Computed values

Y2PTe2O (P-3m1)
functional: DFT (PBE)
cell volume per atom: 21.6 A^3/atom

ordered In0.5Ga0.5P (P-4m2), with the lattice vectors of InGaAs2
functional: r2SCAN+rVV10+SOC
remark: without LO-TO splitting
top zone-centre optical mode: 306 1/cm
experimental value: unstrained In0.5Ga0.5P (alloy, F-43m): highest zone-centre phonon = 372 cm⁻¹ (infrared transmission)

tin zirconium niobium oxide Sn2ZrNbO6 (Pmm2)
functional: DFT (PBEsol)
theoretical bandgap: 0.00 eV

trigonal tellurium (P3221)
functional: DFT (LDA)
cell volume per atom: 30.9 A^3/atom
experimental value: volume = 33.94 Å³/atom (diffraction)

Sr2HfSnO6 (Fm-3m)
functional: DFT (r2SCAN)
crystallographic density Dx: 6.925 g/cm3
average nearest-neighbor distance ⟨dNN⟩: 2.210 angstrom
lattice constant a: 8.170 angstrom
mean distance between the hafnium site and the 6 closest atoms: 2.045 angstrom

MnCoNi intermetallic (I4mm)
functional: DFT (PBEsol)
cell volume per atom: 10.6 A^3/atom

NaTiNCl (R3m)
functional: revPBE
remark: doubtful
average DOS within approximately ±0.2 eV of the Fermi level: 0.270 states/eV per atom
spin polarisation near the Fermi level: 95.90 %

potassium copper titanium nitride KCuTiN2 (P-4m2), (001)-plane biaxial strain: +1%
functional: PET-OMAD-S (machine-learned potential)
remark: without LO-TO splitting
top zone-centre optical mode: 533 1/cm

cubic diamond (carbon)
functional: GW (G₀W₀@PBE)
theoretical bandgap: 5.40 eV
experimental value: band gap = 5.4 eV (diamond, 0 K)

CoRu3AgCd3 intermetallic (P4mm)
functional: PET-OMat-S (machine-learned potential)
shear modulus (VRH average): 45.05 GPa
aggregate Young's modulus Y (VRH): 117.9 GPa
elastic stiffness c11: 149.1 GPa
elastic stiffness c12: 82.78 GPa
elastic stiffness c13: 81.35 GPa
elastic stiffness c33: 138.7 GPa

lead tin titanium oxide Pb3SnTi2O9 (P4mm)
functional: DFT (r2SCAN)
theoretical Eg^dir: 2.832 eV

AgCuAl intermetallic (C2/m), (001)-plane biaxial strain: +1.5%
functional: PET-OMAD-S (machine-learned potential)
E_strained − E_unstrained: 1.345 meV atom⁻¹
mean in-plane stress (negative in compression): 0.869 GPa

tetragonal barium titanate, +1% [100] uniaxial strain
functional: DFT (PBEsol)
theoretical bandgap: 1.84 eV
experimental value: unstrained BaTiO3 (perovskite, P4mm): band gap = 3.3 eV (approximate)

calcium holmium manganese oxide CaHoMn2O6 (Pmn21)
functional: PBE+U
formation enthalpy: -2.80 eV atom⁻¹

Heusler Ni2FeSi (Fm-3m)
functional: DFT (r2SCAN)
lowest optical-branch frequency at the BZ center (negative for an imaginary mode): 162.5 1/cm

sinoite (disilicon dinitride oxide), P = 8 GPa
functional: SCAN
cell volume per atom: 11.1 A^3/atom
experimental value: Si2N2O (Cmc21) at ambient pressure: volume = 11.70 Å³/atom (diffraction)